PBEsol predicts that substitutional As on the S site in Se$_{3}$S (P3$_{1}$, #144) (1-in-9 replacement) has a lattice constant a of 8.125 Å, a lattice constant c of 4.939 Å, a mean distance from the doped site to its 2 nearest neighbours of 2.476 Å and a change in volume per atom of -1.246 %.
PBEsol predicts that GeC$_{3}$ (P$\bar{4}$m2, #115) has a lattice constant a of 2.837 Å and a lattice constant c of 4.229 Å.
PBE gives BaPbSn$_{2}$O$_{6}$ (I$\bar{4}$2m, #121) a lattice constant a of 5.846 Å and a lattice constant c of 8.409 Å.
PBEsol predicts that substitutional Ge on the As site in ordered NbAs$_{0.5}$P$_{0.5}$ (Imm2, #44) (20% Ge substitution) has a lattice constant a of 3.348 Å, a lattice constant b of 3.419 Å, a lattice constant c of 11.43 Å, a mean distance from the doped site to its 6 nearest neighbours of 2.606 Å and a change in volume per atom of 0.110 %.
r2SCAN predicts that substitutional Br on the S site in Cd$_{3}$SeS$_{2}$ (Imm2, #44) (1-in-10 replacement) has a lattice constant a of 4.261 Å, a lattice constant b of 12.76 Å, a lattice constant c of 6.018 Å, a mean distance from the doped site to its 4 nearest neighbours of 2.897 Å and a change in volume per atom of 2.935 %.
PBEsol predicts that substitutional Al on the Si site (site 1 of 5) in SnSi$_{5}$C$_{6}$ (Pm, #6) (1-in-10 replacement) has a lattice constant a of 5.512 Å, a lattice constant b of 3.157 Å, a lattice constant c of 7.810 Å, a mean distance from the doped site to its 4 nearest neighbours of 1.997 Å and a change in volume per atom of 1.247 %.
PBE gives Au substituting for Pt (site 3 of 3) in Ru5Pt3 (Pmm2) (16.7% Au) a lattice constant a of 2.761 Å, a lattice constant b of 4.395 Å, a lattice constant c of 9.631 Å, a mean distance from the doped site to its 12 nearest neighbours of 2.788 Å and a change in volume per atom of 0.922 %.
PBEsol gives orthorhombic InS a lattice constant a of 4.376 Å, a lattice constant b of 10.68 Å, a lattice constant c of 3.951 Å, a density of 5.283 g/cm³, a mean distance to the nearest neighbour of 2.517 Å and a mean distance from S to its 3 nearest neighbours of 2.555 Å. Measurements on it find a = 4.443, b = 10.642, c = 3.94 Å (diffraction, on the paper's own axes) and a density of 5.18 g/cm³.
LDA gives YRu$_{3}$B$_{2}$ (Cmmm, #65) (at a (10$\bar{1}$0) biaxial strain of -1.6%) a lattice constant a of 5.332 Å, a lattice constant b of 9.528 Å and a lattice constant c of 2.925 Å.
PBE predicts that Se substituting for P in Al4P3N (P-43m) (1 in 12) has a lattice constant a of 5.230 Å, a mean distance from the doped site to its 4 nearest neighbours of 2.500 Å and a change in volume per atom of 0.892 %.
PBEsol gives substitutional P on the Si site (site 4 of 5) in ordered Sn$_{0.375}$Si$_{0.625}$ (P3m1, #156) (1-in-20 replacement) a lattice constant a of 4.077 Å, a lattice constant c of 13.70 Å, a mean distance from the doped site to its 4 nearest neighbours of 2.506 Å and a change in volume per atom of -0.430 %.
PBEsol gives As substituting for P (next to 2 Ga and 2 In) in In3GaP4 (Amm2) (under +2.25% of biaxial strain in the (001) plane, 1 in 16) a lattice constant a of 4.170 Å, a lattice constant b of 8.345 Å, a lattice constant c of 11.32 Å, a mean distance from the doped site to its 4 nearest neighbours of 2.584 Å and a change in volume per atom of 0.486 %.